Calculated properties

| formula | space group | case | experiment | method | single-crystal elastic constant C44 [GPa] | Hill-averaged Poisson ratio | polycrystalline longitudinal elastic wave velocity v_l [km s⁻¹] | transverse elastic wave velocity in the polycrystal [km s⁻¹] | elastic-constant Debye temperature T_D [K] |
|---|---|---|---|---|---|---|---|---|---|
| tetragonal titanium(II) hydride | - | at 3 GPa | - | PET-OMAD-S (machine-learned potential) | 27.44 | 0.435 | 6.824 | 2.315 | 413.4 |
| dolomite CaMgC2O6 | R-3 | - | C44 = 39.8 GPa (dolomite), Poisson's ratio = 0.293 (295 K, Voigt-Reuss-Hill average of measured elastic constants), longitudinal speed of sound = 7.05 km/s (dolomite, isotropic polycrystalline average), transverse speed of sound = 4.23 km/s (dolomite), Debye temperature = 602.5 K (single crystal, 298 K, from elastic constants, Hill average from single-crystal elastic constants, ultrasonic pulse) | PET-OMAD-S (machine-learned potential) | 39.28 | 0.293 | 7.271 | 3.930 | 594.1 |
| VWHfC3 | P3m1, no. 156 | - | - | PET-OMAD-S (machine-learned potential) | 209.8 | 0.245 | 6.616 | 3.843 | 582.6 |
| L12 Rh3Nb | - | - | - | DFT-PBEsol | 203.4 | 0.254 | 6.572 | 3.775 | 515.5 |